First-principles data

GaInO3 (R32), (0001) biaxial strain, ε = +2.4% by HSE06@PBE => theoretical electronic band gap 2.54 eV; vs expt.: unstrained GaInO3 (β-Ga2O3 type, C2/m): band gap 3.3 eV (approximate)
Sr2HfZrO6 (I4/m) by PBE => electron effective mass 0.65 mₑ
Fe2BiCl, sheet by PBEsol => electronic density of states near the Fermi level (within about 0.2 eV) 0.456 states/eV per atom, spin polarization P close to the Fermi level 16.81 %, maximum spin magnetic moment on a single atom 2.462 Bohr magnetons
NbS2Se2W, 2D form by PBE => electronic density of states near the Fermi level (within about 0.2 eV) 0.549 states/eV per atom
CoNiSi4 (P4/mmm), (001) biaxial strain, ε = +2% by PBEsol => strain perpendicular to the (001) plane -2.248 %
KV2O5 (Pmmn) by HSE03 (remark: doubtful: a reported test of magnetic order or of stability may not show what is said of it) => magnetic moment per atom 0.12 μB/atom
ordered Sn0.75Si0.25O2 (R-3), (0001) biaxial strain, ε = +0.8% by MACE-MPA-0 (machine-learned potential) => atomic volume 10.5 Å³ per atom
CoF4Ni (Cmmm), (001) biaxial strain, ε = +3.6% by PBE => maximum spin magnetic moment on a single atom 2.517 Bohr magnetons, E_strain 12.64 meV per atom, mean in-plane stress (negative in compression) 4.561 GPa
La3NPb (Pm-3m), at 1 GPa by PET-MAD-S 1.6 (machine-learned potential) (remark: without LO-TO splitting) => maximum zone-center phonon frequency (no LO-TO splitting) 259 1/cm
t-O2Zr, (001) biaxial strain, ε = -0.8% by PBEsol => atomic volume 11.0 Å³ per atom; vs expt.: unstrained O2Zr (P42/nmc): volume 11.16 Å³/atom (diffraction)
ZrSn3O6 (P4/mmm) by SevenNet-0 (machine-learned potential) => lowest zone-center optical phonon frequency (negative if imaginary) -180.5 1/cm
ordered Hf0.5Ti1.5NbN3 (P3m1) by MACE-MPA-0 (machine-learned potential) => bulk elastic modulus 277 GPa
AlC2Mo3 (P6_3/mmc) by SCAN (remark: doubtful: it includes the strain energy of another functional's geometry) => formation energy per atom -0.03 eV/atom
ordered ZnSe0.5Te0.5 (P3m1), -3.6% [0001] uniaxial strain by PBE+D3(BJ) => mh* (harmonic average over directions) 0.281 mₑ
simple cubic Sb by PBEsol => unit cell dimension a 3.054 Å, mass per unit volume 7.100 g/cm³, mean nearest-neighbour (NN) spacing 3.054 Å; vs expt.: a = 3.16 Å (diffraction); Sb (hexagonal, R-3m): density 6.69 g/cm³ (293 K)
ordered Sn1.5Ge1.5N4 (R3) by PBE => unit cell dimension a 10.19 Å, cell length c 6.314 Å, mass per unit volume 6.023 g/cm³, mean nearest-neighbour (NN) spacing 1.911 Å
TiZrS4 (P3m1), +0.75% uniaxial strain along [11-20] by PET-MAD-S 1.6+D3(BJ) (machine-learned potential) (remark: without LO-TO splitting) => maximum zone-center phonon frequency (no LO-TO splitting) 379 1/cm
ordered ZnS0.4Se0.4Te0.2 (I-4m2) by PBEsol0 => theoretical Eg^dir 2.753 eV
Ag4CrO4 (Cmcm) by PBE+U => magnetic moment per atom 0.19 μB/atom
Al8As7Sb (Pm), -2.4% uniaxial strain along [010] by PBEsol => theoretical Eg^dir 1.073 eV
hexagonal Mg2Ni by EAM (force field) (remark: doubtful: it relaxed to a cell whose proportions differ from the given one's by over 8%) => atomic volume 19.2 Å³ per atom; vs expt.: volume 17.25 Å³/atom (diffraction)
CaCs2O12V4 (P4/mmm) by SevenNet-0 (machine-learned potential) (remark: without LO-TO splitting) => maximum zone-center phonon frequency (no LO-TO splitting) 972 1/cm
HfZrSe4 (I-4m2), +3% uniaxial strain along [001] by PBEsol => average Poisson strain -0.180 %
AlO3Sc (Cm), (100) biaxial strain, ε = +1.5% by PET-OMat-S+D3(BJ) (machine-learned potential) => atomic volume 11.3 Å³ per atom; vs expt.: unstrained AlO3Sc (Pnma): volume 9.30 Å³/atom (diffraction)
AuGe2NiPd2 (P-6m2), fixed Pd2CoNiGe2 cell by PBEsol => electronic density of states near the Fermi level (within about 0.2 eV) 0.394 states/eV per atom
rutile TiO2 (P42/mnm), +1% biaxial strain in the (001) plane by GFN1-xTB (tight binding) (remark: without LO-TO splitting) => maximum zone-center phonon frequency (no LO-TO splitting) 649 1/cm; vs expt.: unstrained TiO2 (rutile, P42/mnm): highest zone-centre phonon 826 cm⁻¹ (single crystal, B2g mode)
HfO8VW2 (P-4m2) by optB88-vdW => magnetic moment per atom 0.13 μB/atom
Al13Os4 (C2/m) by PBEsol => minimum distance from Al to its nearest neighbors 2.466 Å, longest Al–X distance (X = first-shell neighbor) 3.311 Å
HfN3VZr (P3m1) by BLYP (remark: doubtful: it includes the strain energy of another functional's geometry) => formation energy per atom -1.59 eV/atom
tetragonal F2Zn by r2SCAN (remark: without LO-TO splitting) => maximum zone-center phonon frequency (no LO-TO splitting) 521 1/cm; vs expt.: highest zone-centre phonon 522 cm⁻¹ (rutile, B2g Raman)
Au2GeS4Zn (I-42m) by PBEsol => atomic volume 20.7 Å³ per atom
NaAgO (I4/mmm), +2% uniaxial strain along [001], other dimensions held by HSE06@PBE => theoretical electronic band gap 2.36 eV